Computed values

GGA-PBEsol run on tetragonal SrMg2H6 in P4/mmm, No. 123 finished: atomic volume = 12.5 Å³/atom
PET-OMAD-S (machine-learned potential) run on hexagonal Ta3In in P63/mmc, No. 194 finished: atomic volume = 18.3 Å³/atom
GGA-PBEsol run on GdGa3O6 in C2/m (remark: doubtful) finished: direction-averaged hole mass m_h (harmonic mean) = 1.690 m_e
GFN1-xTB (tight binding) run on zinc-blende Sn0.5Si0.5 finished: mixing energy relative to Si and Sn in the Fd-3m structure = 230.1 meV atom⁻¹
SevenNet-0 (machine-learned potential) run on orthorhombic FeAl2 in Fddd, No. 70 finished: atomic volume = 12.9 Å³/atom
PET-OMat-S+D3(BJ) (machine-learned potential) run on trigonal Sn2SiS2Se4 in P3m1, No. 156, under 1 GPa finished: lowest ω_opt(Γ) (< 0 if imaginary) = 22.71 1/cm
HISS run on CuInBi in P63mc finished: electronic DOS in a window of about ±0.2 eV centered on the Fermi energy = 0.322 states/eV per atom
GGA-PBEsol run on hexagonal Pd2Cu3In3 in P-62m, No. 189 finished: enthalpy of formation = -0.17 eV atom⁻¹
HISS run on orthorhombic TaAgPd in Ama2, No. 40 finished: electronic DOS in a window of about ±0.4 eV centered on the Fermi energy = 0.301 states/eV per atom, maximum zone-centre vibrational frequency of the computational cell = 201.9 1/cm
PET-OMAD-S (machine-learned potential) run on Al4AsSb3 in P3m1 (remark: without LO-TO splitting) finished: highest Γ-point phonon frequency = 344 1/cm
PET-MAD-S 1.6 (machine-learned potential) run on rhombohedral Al3B2N5 in R3m, No. 160 finished: enthalpy of formation = -1.18 eV atom⁻¹
GGA-PBEsol run on orthorhombic ordered Pt2Si0.5Ge0.5 in Imma, No. 74 finished: crystallographic density D_x = 16.01 g/cm^3, mean nearest-neighbour distance = 2.372 Å, lattice constant a = 5.380 Å, b-axis lattice constant = 5.387 Å, unit cell dimension c = 12.61 Å, mean first-shell distance ⟨R⟩ for the Pt site = 2.709 Å
TASK run on cubic Au3VSe4 in P-43m, No. 215 finished: direction-averaged hole mass m_h (harmonic mean) = 0.428 m_e
r2SCAN meta-GGA run on tetragonal AgHg2AlTe4 in I-42m, No. 121 finished: conduction-band effective mass = 0.05 m_e
r2SCAN meta-GGA run on monoclinic SrN3I in P21/m, No. 11 finished: lowest ω_opt(Γ) (< 0 if imaginary) = 48.09 1/cm, average high-frequency dielectric constant = 3.534, polarization-averaged long-wavelength refractive index = 1.880
N12 run on Ba2CrSbO6 in Fm-3m finished: atomic volume = 12.8 Å³/atom
DFT-LDA run on triclinic ordered GaSe0.75S1.25 in P1, No. 1, -1.2% equibiaxial strain in (001) finished: total energy per atom referenced to zero strain = 1.472 meV atom⁻¹, average in-plane stress (tensile positive) = -0.904 GPa
r2SCAN meta-GGA run on tetragonal gallium(III) nitride (GaN) in P42/mnm, No. 136, under 8 GPa finished: lattice constant a = 5.390 Å, unit cell dimension c = 3.162 Å, crystallographic density D_x = 6.053 g/cm^3, mean nearest-neighbour distance = 1.894 Å, minimum first-shell distance around Ga = 1.894 Å, distance from Ga to its farthest first-shell neighbor = 1.958 Å; vs observed: GaN (P63mc) at ambient pressure: density = 6.15 g/cm³ (298 K)
SevenNet-0 (machine-learned potential) run on ScFe2In in Fm-3m finished: atomic volume = 15.6 Å³/atom
r2SCAN meta-GGA run on Hf2Zr2N3 in I4/mmm finished: atomic volume = 13.6 Å³/atom
HISS run on rhombohedral Nb2B in R3m, No. 160, lattice parameters set to Zr2B values finished: electronic DOS in a window of about ±0.2 eV centered on the Fermi energy = 0.662 states/eV per atom
rSCAN run on cubic vanadium trifluoride (VF3) in Pm-3m, No. 221 finished: magnetic moment = 0.50 Bohr magnetons per atom
HSE06+D3(BJ) run on monoclinic ordered SbSeI0.5Cl0.5 in C2/m, No. 12 finished: atomic volume = 28.9 Å³/atom
PBEsol+D3 run on rhombohedral CsK2Cu3As2 in R-3m, No. 166 finished: atomic volume = 24.2 Å³/atom
MS0 run on rhombohedral CaZrP2 in R-3m, No. 166 finished: calculated band gap = 0.00 eV
GGA-PBEsol run on orthorhombic CdHg2S3 in Imm2, No. 44 finished: enthalpy of formation = -0.35 eV atom⁻¹
WC run on orthorhombic barium titanium trisulfide (BaTiS3) in Cmmm, No. 65, lattice parameters set to BaHfS3 values finished: calculated band gap = 0.00 eV; vs observed: unstrained BaTiS3 (quasi-1D hexagonal, P63cm): band gap = 0.28 eV (optical absorption)
PET-MAD-S 1.6 (machine-learned potential) run on hexagonal KF2H in P63/mmc, No. 194 finished: atomic volume = 16.9 Å³/atom; vs observed: KF2H (I4/mcm): volume = 13.68 Å³/atom (diffraction)
r2SCAN meta-GGA run on tetragonal ordered Hg0.5Zn0.5SiBi2 in I-4, No. 82 finished: crystallographic density D_x = 7.457 g/cm^3, mean nearest-neighbour distance = 2.730 Å, lattice constant a = 6.428 Å, unit cell dimension c = 12.48 Å, average nearest-neighbor distance at the 4-coordinate Si site = 2.709 Å
SevenNet-0 (machine-learned potential) run on tetragonal germanium(IV) sulfide (GeS2) in I-42d, No. 122 finished: enthalpy of formation = -0.32 eV atom⁻¹; vs observed: GeS2 (P21/c): formation enthalpy = -125 kJ/mol (at 298 K, by fluorine bomb calorimetry)
CHGNet 0.3.0 (machine-learned potential) run on orthorhombic CuInSSe in I212121, No. 24, -0.75% [001] uniaxial strain finished: lowest ω_opt(Γ) (< 0 if imaginary) = 38.88 1/cm
r2SCAN meta-GGA run on hexagonal FrZnI3 in P63/mmc, No. 194 (remark: doubtful) finished: direction-averaged hole mass m_h (harmonic mean) = 1.057 m_e